Simulation summary

CuInSSe(011) surface [I2$_1$2$_1$2$_1$] was studied in r2SCAN+rVV10, where its specific surface energy equals 0.61 J m-2.
Within r2SCAN, InNZr$_3$ [Pm-3m] (elements: metals) is found to have a minimum anti-site pair energy of 1.99 eV.
Within r2SCAN, Ge$_3$Rh$_5$ [Pbam] is found to have a calculated density of 10.72 g/cc, an E$_{compound}$ − E$_{competing}$ phases of 25 meV/atom, a crystal binding energy relative to isolated atoms of 5.33 eV per atom and an electronic DOS g(E$_F$) of 0.61 per eV per atom. In experiments on Ge3Rh5 (Pbam), the density is 11 g/cm³ (calculated from X-ray cell).
Within HSE06, As$_2$S$_2$Se [R-3m] is found to have a calculated direct gap E$_g$^dir of 1.20 eV.
GdRh [Pm-3m] was studied in r2SCAN, where its mean E$_{vac}$ for a set of vacancies equals 1.50 eV.
Within HSE06, Ag$_2$AsCuSe$_4$ [I-42m] is found to have a calculated VBM–CBM gap of 0.05 eV.
Within HSE06, K2MoO4 [C2/m] is found to have a formation energy per atom of -2.12 eV per atom. In experiments on K2MoO4 (C2/m), the formation enthalpy is -1497.9 kJ/mol.
Within r2SCAN, Sc$_5$Se$_2$(311) surface [C2/c] is found to have a WF of 3.25 eV.
Within r2SCAN, Hf$_7$N$_8$ [Fm-3m] is found to have a calculated VBM–CBM gap of 0.00 eV.
Within r2SCAN+rVV10, an Ar interstitial defect in In$_3$Te$_2$ [R-3m] (remark: with one In atom pushed out of its site) is found to have an excess volume of the cell with one added Ar atom over the pristine cell of 58.0 Å³.
Within G0W0@r2SCAN, CaEr$_2$Te$_4$ [P2/m] (remark: 4f levels left out) is found to have a calculated E$_g$ (G0W0) of 1.81 eV.
The (111) surface of Er2CuAl [Fm-3m] was studied in r2SCAN+rVV10, where its WF equals 3.04 eV.
Within r2SCAN+rVV10, Hg$_8$MnTe$_{12}$Zn$_3$ [P1] is found to have an incompressibility of 45 GPa.
The (101) surface of Mg8Pd40BiSb7 [I4/mmm] was studied in r2SCAN, where its specific surface energy equals 1.23 J m-2.
Within r2SCAN, Ba$_2$O$_8$Ru$_3$ [C2/m] is found to have an incompressibility of 118 GPa.
Within r2SCAN, Cu$_2$O$_4$Sr(001) surface [I4$_1$/a] is found to have an ionization energy of 5.32 eV.
Within a calculation of effective masses (r2SCAN on HSE06's structure, without spin-orbit coupling), ZnBeSe2 [I-42d] is found to have an electron density-of-states effective mass of 0.25 m_e, a valence-band DOS effective mass of 1.37 m_e, an average effective mass of holes of 0.65 m_e, a smallest splitting between the lowest and next conduction bands near the conduction band minimum of 0.01 eV, a minimum directional electron effective mass of 0.22 m_e and a heaviest principal electron mass of 0.30 m_e.
Within r2SCAN, Ge$_2$HfZn(113) surface [P4/nmm] is found to have a specific surface energy of 1.19 J m-2.
Cd$_2$MgO$_3$ [Cmc2$_1$] was studied in r2SCAN, where its volume equals 14.5 Å^3/atom.
Within r2SCAN+rVV10, AgAlHg$_2$Te$_4$(102) surface [I-42m] is found to have a specific surface energy of 0.36 J m-2.
Co$_3$FeNb$_2$(11-20) surface [P6$_3$/mmc] was studied in r2SCAN, where its WF equals 4.27 eV.
Within r2SCAN, NdOPZn [R-3m] is found to have a volume of 17.8 Å^3/atom.
Within HSE06, Y6UO12 [R-3] is found to have an n-type Fermi surface complexity factor N$_v$*K* from HSE06 of 0.1, a minimum same-k energy spacing from the lowest conduction band to the next near the conduction band minimum in HSE06 of 0.69 eV, an assured N$_v$*K* for electrons (HSE06) of 0.1, an assured electron DOS mass m$_{de}$ calculated with the HSE06 hybrid functional of 9.39 m_e and a minimum direct CB1–CB2 splitting near the CBM (HSE06, up to 5 eV) of 0.69 eV.
Within r2SCAN+rVV10, NNd$_2$ [R-3m] is found to have a modulus of elasticity in shear of 20 GPa and an E-modulus of 54 GPa.
Within r2SCAN+rVV10, B$_4$C$_{16}$MnN$_{16}$Zn [P-3m1] (remark: the magnetic order is undecided) is found to have a largest atomic magnetic moment of 4.19 μB, a saturation magnetic polarisation J$_s$ of 0.10 T and a FM stabilisation energy against the most favourable competing order of -1 meV per magnetic atom.
Within PBEsol, Sc8SbSi7O28 [Cm] is found to have a volume of 11.7 Å^3/atom.
Within r2SCAN, Ti2TcFe [Fm-3m] is found to have a minimum anti-site pair energy of 0.10 eV.
Within r2SCAN, CaLa$_3$O$_4$Se$_3$ [Amm2] is found to have a volume of 20.9 Å^3/atom.
KDyO2 [R-3m, No. 166] was studied in derived from HSE06, and from the study of self-trapping (r2SCAN, with the carrier's self-interaction removed), with any spin-orbit correction (remark: 4f levels left out), where its calculated conduction band minimum relative to the small hole polaron level, with any spin-orbit correction to E$_g$ equals 4.10 eV.
Within r2SCAN+rVV10, Ir$_2$SbSn(10-10) surface [P-6m2] is found to have a specific surface energy of 1.53 J m-2.
As$_2$O$_2$Sr$_2$Zn$_3$ [I4/mmm] was studied in r2SCAN+rVV10, where its magnetic moment equals 0.00 Bohr magnetons per atom.
Within HSE06, InO$_6$Sr$_2$Ta [P2$_1$/c] is found to have a calculated VBM–CBM gap of 5.88 eV. Experimentally, it has a band gap of 3.84 eV (powder, diffuse reflectance).